r²SCAN run on GaAl5As6 (P-4m2) finished: lattice constant a = 4.017 Å, lattice constant c = 17.01 Å
r²SCAN run on Sc2MnS4 (C2/m, no. 12), Au on the Mn site, 1 in 4 finished: lattice constant a = 13.72 Å, lattice constant b = 3.705 Å, lattice constant c = 6.403 Å, mean distance from the doped site to its 6 nearest neighbours = 2.658 Å, change in volume per atom = 0.848 %
r²SCAN run on NbMoAlC (P63mc, no. 186), Cr on the Mo site, 1 in 8 finished: lattice constant a = 3.061 Å, lattice constant c = 13.56 Å, mean distance from the doped site to its 3 nearest neighbours = 1.995 Å, change in volume per atom = -0.910 %
r²SCAN run on Ba8Pd3P (R-3m, no. 166), Se on the P site, 1 in 4 finished: lattice constant a = 9.323 Å, lattice constant c = 22.93 Å, mean distance from the doped site to its 6 nearest neighbours = 3.260 Å, change in volume per atom = 0.061 %
r²SCAN run on L11 PtCu (R-3m, no. 166), Sn on the Pt site, 1 in 16 finished: lattice constant a = 2.736 Å, lattice constant c = 12.75 Å, mean distance from the doped site to its 12 nearest neighbours = 2.722 Å, change in volume per atom = 1.210 %
r²SCAN run on Ga3Al3P4Sb2 (Cm, no. 8) finished: lattice constant a = 13.33 Å, lattice constant b = 4.020 Å, lattice constant c = 11.38 Å
r²SCAN run on Co5Pt2 (C2/m, no. 12) finished: lattice constant a = 8.203 Å, lattice constant b = 3.659 Å, lattice constant c = 5.803 Å, density = 13.21 g/cm³, mean distance to the nearest neighbour = 2.549 Å, β of the conventional cell = 98.62 °
r²SCAN run on Sc3FeSi3 (C2/m, no. 12), Co on the Fe site, 1 in 6 finished: lattice constant a = 9.858 Å, lattice constant b = 3.962 Å, lattice constant c = 12.77 Å, mean distance from the doped site to its 4 nearest neighbours = 2.289 Å, change in volume per atom = -0.090 %
r²SCAN run on enargite-type Cu3SbS4, Bi on the Cu site (site 1 of 2), 1 in 12 finished: lattice constant a = 7.731 Å, lattice constant b = 6.615 Å, lattice constant c = 6.340 Å, mean distance from the doped site to its 4 nearest neighbours = 2.726 Å, change in volume per atom = 4.706 %
GGA-PBEsol run on n = 2 Ruddlesden–Popper Sr3Ti2O7, Ag on the Ti site, 25% Ag finished: lattice constant a = 3.916 Å, lattice constant c = 20.28 Å, mean distance from the doped site to its 6 nearest neighbours = 2.040 Å, change in volume per atom = 1.927 %
r²SCAN run on MgPb3Se2Te2 (R3m, no. 160), Cl on the Se site (next to 3 Mg and 3 Pb), 1 in 8 finished: lattice constant a = 4.346 Å, lattice constant c = 44.14 Å, mean distance from the doped site to its 6 nearest neighbours = 3.125 Å, change in volume per atom = 0.548 %
GGA-PBEsol run on Gd2Zn6Ge3 (P-62m, no. 189) finished: lattice constant a = 7.493 Å, lattice constant c = 3.982 Å [measured: a = 7.594, c = 4.029 Å (X-ray powder diffraction)]